MgZnCd3Te5 (P1) was studied in DFT-LDA (remark: doubtful: it includes the strain energy of another functional's geometry), where its formation energy per atom equals -0.47 eV per atom. Ca4Co (Pm-3m) was studied in PBEsol+DMFT, where its maximum dynamically screened moment of a d shell in the paramagnetic state equals 0.430 Bohr magnetons, its max. d-shell μ<sub>inst</sub> equals 1.233 Bohr magnetons and its mass enhancement factor equals 1.322. the Ba-Pd-Ni-Ga compound BaPdNiGa (R3m, rhombohedral) was studied in BEEF-vdW, where its DOS within ~0.2 eV of E<sub>F</sub> equals 0.550 states/eV per atom and its ⟨v<sub>F</sub>⟩ equals 4.322 10⁵ m/s. ordered Sn<sub>0.5</sub>Ge<sub>0.5</sub> (P6<sub>3</sub>mc, hexagonal) was studied in PET-MAD-S 1.6 (machine-learned potential) (remark: metallic, and in good metals electrons carry most of the heat; the lattice part leaves out scattering by electrons, so may be too high), where its orientation-averaged phonon thermal conductivity at 300 K equals 22.00 W/m·K, its lattice thermal conductivity κ<sub>⊥</sub> (normal to c) at 300 K equals 22.65 W/m·K, its κ<sub>L</sub> along the c axis at 300 K equals 20.68 W/m·K and its average κ<sub>L</sub> at 300 K (isotopically pure) equals 23.50 W/m·K. orthorhombic diantimony triselenide (ε<sub>biax</sub> = -3% in the (010) plane, all other strains zero) was studied in sX-LDA, where its computed minimum direct band gap equals 1.102 eV. Experiment gives unstrained Sb2Se3 (orthorhombic, Pnma) a smallest direct gap of 1.17 eV (298 K). Within HSE06 hybrid DFT, KTaF<sub>6</sub> (potassium hexafluorotantalate(V)) (Fm-3m, cubic) is found to have a formation energy per atom of -3.40 eV per atom. strontium lead sulfide (Sr<sub>4</sub>PbS<sub>5</sub>) (I4/mmm, tetragonal) (at the lattice parameters of Sr<sub>4</sub>CaS<sub>5</sub>) was studied in r2SCAN meta-GGA, where its mean nearest-neighbour distance equals 2.980 Å and its mean distance d<sub>avg</sub> of the 6 nearest atoms from the Pb site equals 2.991 Å. Cd3SnS3Te (R3m) was studied in HSE06 hybrid DFT, where its computed minimum direct band gap equals 2.356 eV. Within r2SCAN meta-GGA, zirconium niobium carbide (ZrNb<sub>3</sub>C<sub>4</sub>) (I4/mmm, tetragonal) is found to have a computed band gap of 0.00 eV. Within GGA-PBEsol, CdGa<sub>4</sub>P<sub>4</sub>Se (R3m, rhombohedral) is found to have a lowest ω<sub>opt</sub>(Γ) (< 0 if imaginary) of 35.38 cm^-1. Within GGA-PBEsol, GeSi8C (R3m) (+1.5% biaxial strain in the (10-10) plane, other dimensions held) (remark: without LO-TO splitting) is found to have a highest-frequency Γ mode without LO–TO splitting of 705 cm^-1. BiSbO<sub>4</sub> (bismuth antimonate) (P1, triclinic) was studied in r2SCAN meta-GGA, where its mean interatomic distance between antimony and its 4 nearest neighbouring atoms equals 2.048 Å. Within r2SCAN meta-GGA, Mg<sub>2</sub>Hg<sub>4</sub>SeS<sub>5</sub> (Cm, monoclinic) is found to have a directionally averaged hole effective mass (harmonic mean) of 0.280 m₀, a maximum zone-centre phonon frequency ω<sub>max</sub> of the modelled cell of 342.4 cm^-1 and an energy relative to the composition-weighted average of MgHg<sub>2</sub>S<sub>3</sub> and MgHg<sub>2</sub>Se<sub>3</sub> in their Imm2 forms of 7.218 meV/atom. Hf3Co6Al2In (Immm) was studied in PBEsol+DMFT, where its maximum dynamically screened moment of a d shell in the paramagnetic state equals 0.429 Bohr magnetons, its max. d-shell μ<sub>inst</sub> equals 1.437 Bohr magnetons and its mass enhancement factor equals 1.815. potassium tin hydride (KSnH) (Ama2, orthorhombic) was studied in r²SCAN0, where its computed minimum direct band gap equals 1.668 eV. lutetium scandium copper oxide (LuScCu<sub>2</sub>O<sub>4</sub>) (P-3m1, trigonal) was studied in r²SCAN+D3(BJ), where its computed band gap equals 2.71 eV. Within DFT-LDA, NaAlSnTe<sub>2</sub>Se<sub>2</sub> (C2, monoclinic) is found to have an electron band mass of 0.39 m₀. Within r²SCANh, Mg3ZnO4 (Pm) is found to have a computed band gap of 4.08 eV. Within r2SCAN meta-GGA, B3P2Sb (P3m1) (-0.75% biaxial strain in the (0001) plane) is found to have a total energy per atom referenced to zero strain of 1.872 meV/atom and an average in-plane stress (tensile positive) of -2.817 GPa. Within HSE06 hybrid DFT, MnGaSn (I4mm) (remark: not the ground state) is found to have a net magnetic moment μ of 1.07 Bohr magnetons per atom. zirconium antimonide (Zr<sub>2</sub>Sb) (P4/nmm, tetragonal) was studied in GGA-PBEsol, where its DOS within ~0.4 eV of E<sub>F</sub> equals 0.666 states/eV per atom and its maximum zone-centre phonon frequency ω<sub>max</sub> of the modelled cell equals 270.1 cm^-1. Within HSE06 hybrid DFT, CsRbCaH4 (I4mm) is found to have a computed minimum direct band gap of 4.196 eV. Within GGA-PBEsol, ordered Ta<sub>1.5</sub>Nb<sub>0.5</sub>WRu (Pmm2, orthorhombic) is found to have a lowest ω<sub>opt</sub>(Γ) (< 0 if imaginary) of 101.5 cm^-1, a λ of 0.233 and a mean free path of electrons at 300 K of 13.96 nm. Within r2SCAN meta-GGA, K<sub>2</sub>S (dipotassium monosulfide) (Pnma, orthorhombic) is found to have a cell volume per atom of 30.6 Å3/atom. When K2S (Fm-3m) is measured, the volume is 33.65 Å³/atom (diffraction).